{"formula": "CdY₃O", "sg": "Pm3̄m, cubic", "xc": "PBEsol", "net magnetic moment [μB/atom]": 0.0}
{"formula": "Pb₃Zr₅O", "sg": "P6₃/mcm, hexagonal", "xc": "PBEsol", "phonon-limited resistivity at 300 K [μΩ cm]": 62}
{"formula": "Nb₃Zr", "sg": "Cmcm, orthorhombic", "xc": "r²SCAN", "volume [Å³/atom]": 19}
{"formula": "sodium tetrabromogallate (NaGaBr₄)", "sg": "I4₁/a, tetragonal", "xc": "r²SCAN+rVV10", "remark": "without LO-TO splitting", "highest zone-center phonon frequency [cm-1]": 268}
{"formula": "TeSe₅", "sg": "C2, monoclinic", "xc": "r²SCAN, averaged at 300 K", "mean hole mass [mₑ]": 0.30}
{"formula": "germanium monotelluride (GeTe)", "sg": "Imm2, orthorhombic", "xc": "r²SCAN with independent particles and optB86b-vdW's gap", "electronic permittivity by independent particles": 43.51, "spread of the onset of absorption between polarisations [eV]": 0.13, "experimental value": "GeTe (R3m): electronic permittivity = 36 (295 K)"}
{"formula": "LiAl(CN2)2", "sg": "C2/m", "xc": "LDA", "calculated band gap [eV]": 3.2}
{"formula": "ordered SnSe₀.₅S₀.₅", "sg": "Pmn2₁, orthorhombic", "xc": "HSE06+D3", "calculated band gap [eV]": 0.8}
{"formula": "PbSe", "sg": "Cmcm", "xc": "r²SCAN", "net magnetic moment [μB/atom]": 0.0}
{"formula": "NaAuI₄O₁₂", "sg": "P1, triclinic", "xc": "r²SCAN", "calculated band gap [eV]": 2.6, "experimental value": "band gap = 2.6 eV"}
{"formula": "YTeSe", "sg": "Cmcm, orthorhombic", "xc": "r²SCAN+rVV10", "least plasma energy over polarisations [eV]": 0.30, "share of sunlight that a flat surface absorbs [%]": 61, "plasmonic quality −ε1/ε2 at 633 nm": 0.00, "reflectance at 633 nm [%]": 39, "transmittance of daylight through a film 10 nm thick [%]": 81, "contrast of the reflectance between polarisations at 633 nm [points]": 38}
{"formula": "barium gallate (BaGa₂O₄)", "sg": "Ama2, orthorhombic", "xc": "r²SCAN", "formation energy [eV/atom]": -2.4}
{"formula": "Si₁₇N₂₁", "sg": "C2/m, monoclinic", "xc": "r²SCAN", "electronic permittivity by r2SCAN": 4.10}
{"formula": "copper tantalum telluride (Cu₃TaTe₄)", "sg": "P4̄3m, cubic", "xc": "HSE06", "calculated band gap [eV]": 1.8}
{"formula": "γ-manganese(IV) oxide", "sg": "C2/m, monoclinic", "xc": "r²SCAN+U", "largest atomic moment [μB]": 2.60, "magnetisation [T]": 0.40, "lead of parallel spins over the best other order [meV per magnetic atom]": -26, "experimental value": "MnO2 (P42/mnm): ordered moment = 2.34 μB (for Mn)"}
{"formula": "La₃Ge₂Br₃", "sg": "C2/m, monoclinic", "xc": "r²SCAN", "volume [Å³/atom]": 30}
{"formula": "Li5Hg3", "sg": "P4/mmm", "xc": "r²SCAN, from the optical spectrum", "plasma energy of the free electrons [eV]": 6.91}
{"formula": "La₂H₃", "sg": "P3̄m1, trigonal", "xc": "r²SCAN+rVV10", "net magnetic moment [μB/atom]": 0.2}
{"formula": "TlYb₂", "sg": "Pnma, orthorhombic", "xc": "PBEsol, quasi-harmonic to first order", "mean linear thermal expansion at 300 K by PBEsol [10⁻⁶/K]": 18.4, "mean Grüneisen parameter at 300 K by PBEsol": 1.27, "thermal pressure coefficient at 300 K by PBEsol [MPa/K]": 1.93}
{"formula": "Ba2YbPt2", "sg": "Immm", "xc": "r²SCAN", "volume [Å³/atom]": 30}
{"formula": "IrU₃", "sg": "C2, monoclinic", "xc": "r²SCAN", "density [g/cm³]": 17.89, "energy above competing phases [meV/atom]": 143, "cohesive energy [eV/atom]": 6.09, "states at Fermi level [per eV per atom]": 1.70}
{"formula": "TaZrN₂", "sg": "P6₃/mmc, hexagonal", "xc": "r²SCAN", "width of the clear window above the lowest plasmon [eV]": 0.00, "width of the hyperbolic range of photon energy [eV]": 0.00, "chroma C*": 11, "lightness L*": 84, "redness a*": -3, "yellowness b*": 10}
{"formula": "NaBe4P3", "sg": "P4/mmm", "xc": "r²SCAN+rVV10", "density [g/cm³]": 2.16, "energy above competing phases [meV/atom]": 35, "cohesive energy [eV/atom]": 3.83}
{"formula": "Rh₃Lu", "sg": "Pm3̄m, cubic", "case": "wavelength: 633, thickness: 10", "xc": "PBEsol, from the optical spectrum", "plasma energy of the free electrons [eV]": 5.82}